crystal	space group	functional	result	observed
In2Zn2Ca2Sr	#166	r²SCAN	nearest-neighbour Zn–In distance 2.77 Å; nearest-neighbour Ca–In distance 3.14 Å; nearest-neighbour Sr–Zn distance 3.56 Å	-
FeWO4Cl	P4/nmm	r²SCAN	Curie–Weiss temperature -236 K	-
VTiSe4	#12	r2SCAN+rVV10	product of resistivity and electron mean free path along the least favourable axis 176 ×10⁻¹⁶ Ω m²; transport spin polarization Pt -6 %	-
FeMnY2Cl2	#156	r2SCAN+rVV10	ħω_p (intraband, unscreened) 1.83 eV; smallest principal Drude plasma energy ħω_p 0.03 eV; lowest plasmon excitation energy 4.18 eV; threshold photon energy ħω_ib for interband absorption 0.32 eV; optical transparency window width ΔE above the plasmon 0.00 eV; solar absorptance of an opaque sample 64 %	-
strontium fluoride (SrF2)	#189	r²SCAN	conduction-band effective mass 0.59 m_0	-
SnNa3Si3O9F	#12	r²SCAN	atomic volume 13 Å3/atom	volume 13.11 Å³/atom (273 K, diffraction)
NaCs2IF6	#2	r2SCAN shifted to the HSE06 gap	absorption threshold for vertical transitions at α = 1 μm⁻¹ 5.07 eV; calculated absorption onset energy minus bandgap 0.15 eV; absorption threshold for vertical transitions at α = 10 μm⁻¹ 5.39 eV; α_dir(589 nm) 0.00 per μm; ideal solar cell efficiency for a 0.5 μm thick absorber with direct absorption only 0.0 %	-
RhGaCuO4	#74	r2SCAN+U	Vzz(Cu) -22.1 ×10²¹ V/m²; quadrupole asymmetry parameter for copper 0.17; size of the Cu NMR quadrupolar coupling CQ 118 MHz; maximum copper nuclear quadrupole resonance (NQR) frequency 59.1 MHz; Vzz(Ga) 3.67 ×10²¹ V/m²; quadrupole asymmetry parameter for gallium 0.45	-
TaLi2RbSe4	#40	r2SCAN+rVV10	c-axis electron effective mass 1.5 m_0; me*[100] 2.1 m_0; b-axis electron effective mass 9.4 m_0	-
PdYCa	#12	r²SCAN	elastic stiffness C46 7.6 GPa	-
Ga8Fe4La	#139	r²SCAN	modulus of rigidity 59.2 GPa; Young's modulus E 148 GPa; Poisson's ratio 0.25; ρ_calc 7.63 g/cm3; bulk modulus 98.6 GPa; universal elastic anisotropy index 0.16	-
ordered W0.25Mo0.75Te1.5Se0.5	#156	r2SCAN+rVV10	atomic volume 24 Å3/atom	-